Calculated properties

BaFe2O3 (space group Imm2) | r2SCAN+U | V/N: 14 Å³/atom
PdHf2Te2 (space group I4/mmm) | r2SCAN+rVV10 | V/N: 23 Å³/atom
NH4PCl4 (space group C2/m) | r²SCAN | V/N: 20 Å³/atom
BiAuS2 (space group R-3m) | r²SCAN | V/N: 29 Å³/atom
Rb2MnBr5 (space group P4/mmm) | r²SCAN | V/N: 36 Å³/atom
Hg3CrO6 (space group P-1) | r2SCAN+rVV10 | V/N: 15 Å³/atom
CsAs2F7 (space group C2/m) | r²SCAN | V/N: 18 Å³/atom
Mg9Cr2Sb2Se7 (space group I4/mmm) | r2SCAN+rVV10 | V/N: 21 Å³/atom
Tl2TiCl6 (space group Fm-3m) | GGA-PBE | V/N: 28 Å³/atom
BaMnF4 (space group Cmc2_1) | r2SCAN+U | V/N: 16 Å³/atom [experimental value: volume = 16.13 Å³/atom (296 K, diffraction)]
EuIr2P2 (space group I4/mmm) | r²SCAN | V/N: 18 Å³/atom
BaTcI6 (space group R-3m) | r2SCAN+rVV10 | V/N: 40 Å³/atom